Benchmark for C4H10N4O6 (P21/c)

Volume. Experiment gives 8.86 Å³/atom (80 K, diffraction). Calculations give 8.37 Å³/atom with r2SCAN+rVV10.